First-principles data

1. AgAl in Cmmm, at 2.5 GPa: PET-OMAD-S (machine-learned potential) volume 16.0 Å³ per atom [measured: AgAl (R-3m) at ambient pressure: volume 17.18 Å³/atom (diffraction)]
2. cubic perovskite CaVO3: DFT (PBE) volume 11.0 Å³ per atom
3. ordered W0.75Mo0.25O3 in Cm, uniaxial strain ε = -1.2% along [100]: DFT (PBEsol) volume 13.9 Å³ per atom
4. InGaAsSb in P3m1: SevenNet-l3i5 (machine-learned potential) volume 30.1 Å³ per atom
5. Hf2Sn2S7Se in Cm, uniaxial strain ε = +3% along [001]: SevenNet-l3i5 (machine-learned potential) volume 24.8 Å³ per atom
6. VCuCl2F in C2/m, at 4.5 GPa: PET-OMat-S (machine-learned potential) volume 17.4 Å³ per atom
7. α-MoB: PET-MAD-S 1.6 (machine-learned potential) volume 10.3 Å³ per atom [measured: volume 10.23 Å³/atom (diffraction)]
8. Ti2TaNbRu4 in P4/mmm, uniaxial strain ε = -2% along [110]: r2SCAN meta-GGA volume 15.0 Å³ per atom
9. Hf2ZrTiO8 in P-42m, biaxially strained by +2.4% in the (001) plane: MACE-MPA-0 (machine-learned potential) volume 11.4 Å³ per atom
10. TiTaNbSi6 in P2: SevenNet-l3i5 (machine-learned potential) volume 14.6 Å³ per atom
11. BaSnN3 in Pm-3m, at 3 GPa: PET-MAD-S 1.6 (machine-learned potential) volume 14.9 Å³ per atom
12. Au3Ge in Fm-3m, at 15 GPa: rVV10 volume 16.9 Å³ per atom